DFT results

Crystal	Space group	Case	Functional	Remark	Cell volume per atom [Å³ per atom]	measured
BaCdAu₂Ga	I4̄m2	-	AM05	-	23.8	-
NbVCo₂Sb₂	P4̄m2	-	MACE-MPA-0 (machine-learned potential)	-	17.1	-
Ru₂GaAl	Fm3̄m	-	PET-OMAD-S (machine-learned potential)	-	13.2	-
IrPt	P4/mmm	-	DFT-PBEsol	-	14.5	-
β-Ga2O3	C2/m	-	PET-OMAD-S (machine-learned potential)	-	10.6	volume = 10.44 Å³/atom (273 K, diffraction)
Sc₅FeSe₆	P3̄1m	-	PET-OMat-S (machine-learned potential)	not the ground state	20.5	-
Ga3SeS2	P-1	-	HSE06+D3(BJ)	-	21.8	-
Fe3Ge	Pm-3m	-1% uniaxial strain along [111]	DFT-PBEsol	-	11.4	unstrained Fe3Ge (P63/mmc): volume = 12.21 Å³/atom (diffraction)
InAlAsSb	Pmm2	at 0.5 GPa	SevenNet-0 (machine-learned potential)	-	29.4	-
tetragonal TaNi₃	-	-1.2% biaxial strain in the (001) plane	hybrid DFT (HSE06)	-	11.8	unstrained TaNi3 (I4/mmm): volume = 12.26 Å³/atom (diffraction)
Sr2Ag	I4/mcm	-	DFT-PBEsol	-	36.1	-
In₃Te₂	C2/m	-	DFT (LDA)	-	29.0	-